{"formula": "orthorhombic Ba2SnAs2", "sg": "Cmc2_1, #36", "xc": "PBEsol", "volume [Å³ per atom]": 31.8}
{"formula": "GeIn3SbSe7", "sg": "P3m1", "xc": "rVV10", "volume [Å³ per atom]": 26.5}
{"formula": "NiAl4", "sg": "I4/mmm", "xc": "EAM (force field)", "volume [Å³ per atom]": 15.6}
{"formula": "orthorhombic ZnSiO3", "sg": "Imm2, #44", "case": "relaxed from the Imm2 structure", "measured": "ZnSiO3 (C2/c): volume 11.05 Å³/atom (diffraction)", "xc": "MACE-MPA-0 (machine-learned potential)", "volume [Å³ per atom]": 9.2}
{"formula": "orthorhombic Ba2SnTiO6", "sg": "Pmm2, #25", "xc": "SevenNet-l3i5 (machine-learned potential)", "volume [Å³ per atom]": 14.0}
{"formula": "orthorhombic Ga2S3", "sg": "Imm2, #44", "measured": "Ga2S3 (Cc): volume 21.34 Å³/atom (294 K, diffraction)", "xc": "WC", "volume [Å³ per atom]": 21.2}
{"formula": "TaSi2CGe2", "sg": "P3m1", "xc": "PET-OMAD-S (machine-learned potential)", "volume [Å³ per atom]": 16.3}
{"formula": "SiGe", "sg": "P3m1", "case": "-0.8% biaxial strain in the (0001) plane", "xc": "PET-OMAD-S (machine-learned potential)", "volume [Å³ per atom]": 21.0}
{"formula": "tetragonal zircon BiVO4", "sg": "I4_1/amd, #141", "case": "[110] axis strained uniaxially by +2.4%", "measured": "unstrained BiVO4 (I41/amd): volume 14.63 Å³/atom (diffraction)", "xc": "LDA", "volume [Å³ per atom]": 14.1}
{"formula": "rocksalt YbS", "sg": "Fm-3m, #225", "measured": "volume 22.87 Å³/atom (diffraction)", "xc": "PET-OMat-S (machine-learned potential)", "volume [Å³ per atom]": 19.7}
{"formula": "tetragonal Rb4HCl3", "sg": "I4/mmm, #139", "xc": "PET-OMat-S (machine-learned potential)", "volume [Å³ per atom]": 35.9}
{"formula": "Ti8Si7Ge", "sg": "P2/m", "case": "-1.2% uniaxial strain along [100]", "xc": "PBE", "volume [Å³ per atom]": 14.7}